Computed values

GGA-PBEsol gives CoNiCuAl3 (Pm) (-1.5% isotropic strain within the (010) plane) a lattice constant a of 6.389 Å, a lattice constant b of 2.926 Å, a lattice constant c of 8.044 Å, a density of 6.131 g/cm³, a mean distance to the nearest neighbour of 2.463 Å and a shortest distance from Al to its first shell of neighbours of 2.441 Å. GFN1-xTB (tight binding) gives AlB5N6 (R3) (pressurized to 2 GPa) a hole mass (harmonic mean over directions) of 1.043 m_e. MACE-MPA-0 (machine-learned potential) predicts that InGaSb2 (Cm) (remark: without LO-TO splitting) has a top optical phonon of 196 cm⁻¹. GGA-PBEsol predicts that CuPt-ordered Ga2PAs has a volume of 21.8 Å³ per atom. HSE03 gives nickelous fluoride (NiF2) (P4_2/mnm) (constrained to the MnF2 lattice) a net moment of 0.00 μB per atom. DFT-LDA gives AuGaSe2 (P3m1) (constrained to the AuScSe2 lattice) (remark: doubtful) a mean Fermi velocity of 3.598 10⁵ m/s. r²SCAN gives LaPrZn6Si4 (P6/mmm) (-1.2% isotropic strain within the (0001) plane) a net moment of 0.22 μB per atom. DFT-LDA gives strontium disilicide (SrSi2) (I4/mmm) (remark: doubtful: it includes the strain energy of another functional's geometry) an energy of formation of 0.10 eV per atom. Experiment gives SrSi2 (I41/amd) a formation enthalpy of -120.9 kJ/mol (298 K, Knudsen effusion mass spectrometry and weight loss). GGA-PBE gives Co6Pd14Bi7 (R-3) a calculated gap between filled and empty bands at the mesh's k-points, which can be wider than the band gap (0 if under 0.1 eV) of 0.00 eV. GFN1-xTB (tight binding) gives Al2AsP (P3m1) (-1.5% isotropic strain within the (10-10) plane) an energy relative to the unstrained cell of 3.982 meV/atom and a mean in-plane stress, positive in tension of -2.008 GPa. GGA-PBE predicts that Li3SeS2 (P4/mmm) (pressurized to 10 GPa) has a volume of 13.6 Å³ per atom. DFT-LDA predicts that beryllium telluride (BeTe) (Fm-3m) (remark: doubtful: it includes the strain energy of another functional's geometry) has an energy relative to the zinc blende structure of 461.8 meV/atom.